Sr₂AuCuAs₂ (space group P6̄m2) / PET-MAD-S 1.6 (machine-learned potential) / V/N 23.6 Å3/atom
pseudocubic Si3P4 (space group P-43m), -0.75% biaxial strain in the (110) plane / DFT-PBEsol / V/N 18.0 Å3/atom
HfCuAg (space group I4mm) / DFT-r2SCAN / V/N 16.6 Å3/atom
CdZn₂O₃ (space group P3m1) / DFT-r2SCAN / V/N 13.1 Å3/atom
ScAl₃Si₂O₁₀ (space group Pnn2) / DFT-PBEsol / V/N 11.4 Å3/atom
Nb₂IrPt₅ (space group I4/mmm), -3% axial strain in the [100] direction / DFT-r2SCAN / V/N 15.3 Å3/atom
YScF6 (space group Fm-3m) / MS-B86bl / V/N 19.0 Å3/atom
NaCaAsO4 (space group I-4) / DFT-r2SCAN / V/N 17.5 Å3/atom [experiment: NaCaAsO4 (Pnma): volume = 14.32 Å³/atom (173 K, diffraction)]
Al5P4As (space group I-4m2), at 2 GPa / PET-OMat-S (machine-learned potential) / V/N 20.9 Å3/atom
CuCdHgAs2O8 (space group P1) / DFT-PBEsol / V/N 13.9 Å3/atom
NbAl (space group Pnma) / DFT-r2SCAN / V/N 16.7 Å3/atom
anti-CdI2-type dititanium oxide (space group P3̄m1), +2% axial strain in the [11̄00] direction / DFT-r2SCAN / V/N 12.2 Å3/atom